Computed values

cubic NiAlGe [No. 216], 16 GPa
functional: r2SCAN+SOC
calculated E_g: 0.00 eV

CsCl-type cesium iodide [No. 221], 2 GPa
functional: vdW-DF
calculated min. direct gap: 4.368 eV
experiment: CsI (Pm-3m): band gap = 6.0 eV (approximate, undoped)

cubic indium nitride [No. 216]
functional: vdW-DF3-opt2
remark: without LO-TO splitting
highest phonon wavenumber at q = 0 (without LO–TO splitting): 444 1/cm
experiment: InN (F-43m): highest zone-centre phonon = 457 cm⁻¹ (film, Raman scattering)

AlBNP [Pmm2], -2.4% uniaxial strain along [001]
functional: HISS
near-Fermi-level density of states (DOS, window half-width ≈ 0.2 eV): 0.130 states/eV per atom

cubic barium disilicide, under uniaxial strain of +1.5% in the [001] direction, other dimensions fixed
functional: vdW-DF3-opt2
energy difference ΔE with respect to the unstrained lattice: 1.374 meV atom⁻¹
tension-positive uniaxial stress: 1.200 GPa

tetragonal BaIrGe [No. 129]
functional: DFT (PBEsol)
ΔE_f: -0.60 eV atom⁻¹

trigonal Rh2In2Sn [No. 164], (0001) in-plane biaxial strain of +1.5%
functional: SevenNet-l3i5 (machine-learned potential)
energy difference ΔE with respect to the unstrained lattice: 3.934 meV atom⁻¹
direction-averaged in-plane stress σ_ip (positive for tension): 2.098 GPa

monoclinic CsRbK2I4 [No. 10]
functional: TPSS
remark: doubtful: it includes the strain energy of another functional's geometry
ΔE_f: -1.63 eV atom⁻¹

monoclinic Ga4NP2As [No. 8]
functional: MACE-MPA-0 (machine-learned potential)
ΔE_f: -0.30 eV atom⁻¹

HfSnS4 [P-3m1]
functional: r2SCAN+D3(BJ)
remark: doubtful
κ_ph ∥ c at 300 K: 1.506 W/mK

rhombohedral PbHg3SeTe3 [No. 160]
functional: PBEsol+U
calculated E_g: 0.00 eV

trigonal Sc4Ga2CN [No. 164]
functional: mBEEF
ΔE_f: -0.95 eV atom⁻¹